First-principles data

Task: estimate the PBEsol+SOC result for LaAl2Si2 (P-3m1) (+2% biaxial strain in the (0001) plane).
Answer: computed band gap 0.00 eV

Task: estimate the DFT-PBEsol result for TaMoInC (P-6m2) (remark: without LO-TO splitting).
Answer: highest zone-center phonon frequency 679 cm⁻¹

Q: What does rSCAN give for Y2RuAgC (P4/mmm, no. 123)?
A: The density of states within about 0.2 eV of the Fermi level is 0.442 states/eV per atom.

Q: What does r2SCAN+rVV10 give for AgAlSiS4 (I-4, no. 82)?
A: The formation energy is -0.90 eV per atom.

Q: What does SevenNet-l3i5 (machine-learned potential) give for Ni2In (Fd-3m) (remark: without LO-TO splitting)?
A: The highest zone-center phonon frequency is 314 cm⁻¹.

Task: estimate the DFT-HSE06 result for HfZr2Pt3Sn3 (Amm2).
Answer: density of states within about 0.2 eV of the Fermi level 0.382 states/eV per atom

Task: estimate the BLYP result for tetragonal YNbO4 (+2.4% biaxial strain in (001), no Poisson relaxation).
Answer: computed smallest direct gap 3.910 eV
Experimentally, YNbO4 (C2/c) has an optical gap of 4.4 eV (at an unstated temperature, from Tauc plots of transmittance, on a single crystal).

Task: estimate the DFT-PBEsol result for InGa3S4Te2 (Cm).
Answer: computed band gap 1.86 eV

Task: estimate the r2SCAN+rVV10 result for NaAg3ZrSe4 (P-43m).
Answer: formation energy -0.78 eV per atom

Q: What does PET-OMAD-S (machine-learned potential) give for ullmannite-type IrSbSe (P213, no. 198)?
A: The shear modulus (Hill average) is 76.71 GPa, the Young's modulus (Hill average) is 193.2 GPa, the elastic constant C11 is 261.8 GPa, the elastic constant C12 is 69.84 GPa, the elastic constant C44 is 66.01 GPa and the Poisson's ratio (Hill average) is 0.259.

Q: What does DFT-HSE06 give for Sn3Pb3Si2 (P3m1, no. 156) ((0001) biaxial strain, ε = -0.5%)?
A: The volume is 32.8 Å³ per atom.

Task: estimate the AM05 result for SrMn2Sb2 (P-3m1, no. 164) ((0001) biaxial strain, ε = +2%) (remark: not the ground state).
Answer: net magnetic moment 1.47 μB per atom

Task: estimate the DFT-PBEsol result for CuAl2-type Fe2B (remark: without LO-TO splitting).
Answer: highest zone-center phonon frequency 584 cm⁻¹

Task: estimate the DFT-HSE06 result for BaZrO3 (P63/mmc, no. 194).
Answer: volume 15.3 Å³ per atom
Measurements on BaZrO3 (Pm-3m) find a volume of 14.73 Å³/atom (diffraction).

Q: What does DFT-HSE06 give for Ca2TeF2 (I4/mmm)?
A: The computed smallest direct gap is 3.387 eV.

Task: estimate the DFT (LDA) result for ZrIrLiAl (F-43m, no. 216) (lattice fixed to that of ZrIrCuAl).
Answer: density of states within about 0.2 eV of the Fermi level 0.907 states/eV per atom and mean Fermi velocity 2.586 10⁵ m/s

Task: estimate the DFT-PBEsol result for Al8PAs7 (R3m).
Answer: lowest optical phonon at the zone centre (negative if imaginary) 36.34 cm⁻¹, mean electronic relative permittivity 9.347, mean lattice thermal conductivity at 300 K 47.24 W/(m K), lattice thermal conductivity across the c axis at 300 K 51.76 W/(m K), lattice thermal conductivity along the c axis at 300 K 38.20 W/(m K) and mean lattice thermal conductivity at 300 K with a single isotope of each element 47.24 W/(m K)

Q: What does rMS-RPBEl give for 1T-TiSe2 (P-3m1) (+4.5% shear strain between [1-100] and [0001])?
A: The density of states within about 0.2 eV of the Fermi level is 0.244 states/eV per atom and the mean Fermi velocity is 3.399 10⁵ m/s.

Task: estimate the rVV10 result for In6S2Se2Te5 (C2/m, no. 12).
Answer: computed band gap 0.00 eV

Q: What does HSE06+D3(BJ) give for C4N6 (Cmce, no. 64) (at 6 gigapascals)?
A: The computed smallest direct gap is 2.664 eV.

Task: estimate the DFT-r2SCAN result for PdCo2InSb (P3m1, no. 156).
Answer: lowest optical phonon at the zone centre (negative if imaginary) 82.20 cm⁻¹

Q: What does GFN1-xTB (tight binding) give for Zr3SSe5 (P3m1, no. 156) (at 4 gigapascals) (remark: doubtful: it relaxed to a cell whose proportions differ from the given one's by over 8%)?
A: The lowest optical phonon at the zone centre (negative if imaginary) is 27.17 cm⁻¹.

Q: What does WC give for 2H-GeC?
A: The energy of mixing from Ge and C in the P63/mmc structure is 402.5 meV/atom.

Q: What does r2SCAN+D3(BJ) give for HfTe2 (R-3m, no. 166) (remark: doubtful)?
A: The lattice constant c is 41.17 Å.

Task: estimate the r2SCAN+D3(BJ) result for NbSe2Br2 (P-1, no. 2).
Answer: formation energy -1.00 eV per atom

Q: What does DFT-r2SCAN give for Sr3In2O5Se (P4/mmm, no. 123) (lattice fixed to that of Ba3In2O5Se)?
A: The lowest optical phonon at the zone centre (negative if imaginary) is -90.08 cm⁻¹.

Task: estimate the DFT-r2SCAN result for LuLaC2 (R-3m, no. 166).
Answer: volume 17.4 Å³ per atom

Q: What does PBEsol+DMFT give for Sc3MoSn2N2 (P3m1)?
A: The largest lasting moment of a d shell in the paramagnet is 0.120 μB, the largest instantaneous moment of a d shell is 1.740 μB and the mass enhancement of the quasiparticles is 1.055.

Q: What does PBEsol+DMFT give for LuTi2Ga4 (I4/mmm, no. 139)?
A: The largest lasting moment of a d shell in the paramagnet is 0.310 μB, the largest instantaneous moment of a d shell is 1.664 μB and the mass enhancement of the quasiparticles is 1.217.

Task: estimate the B3LYP result for Cu2Ga2Se3S (C2, no. 5).
Answer: computed band gap 1.79 eV
As measured, CuGaS0.5Se1.5 (alloy, I-42d) has a band gap of 1.87 eV (experimental value quoted from Samanta).

Task: estimate the HSE06+D3(BJ) result for TaWTi2S8 (P3m1, no. 156).
Answer: volume 17.8 Å³ per atom

Q: What does DFT-PBEsol give for Cd4HgO5 (I4/m, no. 87)?
A: The elastic constant C33 is 206.5 GPa, the elastic constant C44 is 41.34 GPa, the Poisson's ratio (Hill average) is 0.372, the longitudinal speed of sound in a polycrystal is 4.612 km/s, the transverse speed of sound in a polycrystal is 2.080 km/s and the elastic Debye temperature is 295.9 K.